Al₃CuCsSi in P4/nmm | r²SCAN+rVV10 | average volume per atom 21.5 Å³ per atom
Ho2Sc3Se6 in C2/m | r2SCAN | average volume per atom 23.2 Å³ per atom
LaAg5In in Pnma | r2SCAN | average volume per atom 20.9 Å³ per atom
K₄H₃N₇O₂₁ in R3, no spin | r²SCAN+rVV10 | average volume per atom 13.2 Å³ per atom
AgCu3TiTe4 in P-43m | r²SCANh | average volume per atom 25.7 Å³ per atom
orthorhombic MgGeN₂ | r²SCAN+rVV10 | average volume per atom 11.7 Å³ per atom
SnRu₃Mn₂ in P3̄m1 | r2SCAN | average volume per atom 14.5 Å³ per atom
Pd₄Hf₃As₄ in Pm | r2SCAN | average volume per atom 17.9 Å³ per atom
Co₂Fe in Fmmm | r2SCAN | average volume per atom 11.2 Å³ per atom
Co2NbIn in Fm-3m | r2SCAN | average volume per atom 14.5 Å³ per atom
CaGe4O9 in C2 | r2SCAN | average volume per atom 12.2 Å³ per atom
MoTi₂Si in F4̄3m | r2SCAN | average volume per atom 14.9 Å³ per atom
coesite (SiO₂) | r²SCAN+rVV10 | average volume per atom 11.3 Å³ per atom; vs experiment: volume 11.39 Å³/atom (diffraction)
NiPdTe in P21/m | r²SCAN+rVV10 | average volume per atom 16.4 Å³ per atom
Mg₉W₁₂O₂H₂S₂₄Br₁₆ in P3 | r2SCAN | average volume per atom 21.7 Å³ per atom
RbClO₄ in I4₁/amd | r²SCAN+rVV10 | average volume per atom 15.7 Å³ per atom; vs experiment: RbClO4 (Pnma): volume 16.82 Å³/atom (diffraction)
In in P6̄m2 | r²SCAN+rVV10 | average volume per atom 27.4 Å³ per atom; vs experiment: In (I4/mmm): volume 25.49 Å³/atom (diffraction)
MgAg₃Na₂Te₄ in P3̄m1 | r2SCAN | average volume per atom 27.8 Å³ per atom
Y₃C₅I in C2/m | rev-vdW-DF2 | average volume per atom 17.2 Å³ per atom
Pt₃Ni₅O₁₂ in P1 | r2SCAN | average volume per atom 9.7 Å³ per atom
AlCo₂Nd in Pmma | r2SCAN | average volume per atom 18.0 Å³ per atom
Al₂MgSi₂C₄ in P2₁/c | HSEsol | average volume per atom 10.7 Å³ per atom
Ga₂Hf₆Y₄N₅ in C2/m | PBEsol | average volume per atom 16.3 Å³ per atom
PbTi₂O in Cmcm | r2SCAN | average volume per atom 17.0 Å³ per atom
Ni₂K₂C₆O₁₅ in R3̄c | r²SCAN+U | average volume per atom 13.2 Å³ per atom
Ga₂CuLiO₄ in P3̄m1 | r2SCAN | average volume per atom 9.8 Å³ per atom
YLuO₂ in R3̄m | r2SCAN | average volume per atom 17.5 Å³ per atom
Ga₂₄In₇SbP₃₂ in P4̄3m | r²SCANh | average volume per atom 21.6 Å³ per atom
HfPdBa₂O₅ in P4/mmm | HSE06 | average volume per atom 15.3 Å³ per atom
GaZn₃Mg₁₂Se₁₆ in R3m | HSEsol | average volume per atom 25.1 Å³ per atom
K2Si2O5 in P21/c | r2SCAN | average volume per atom 16.3 Å³ per atom; vs experiment: K2Si2O5 (Cc): volume 15.15 Å³/atom (150 K, diffraction)
ZrMgGd₂O₆ in P2₁/c | HSE06 | average volume per atom 12.4 Å³ per atom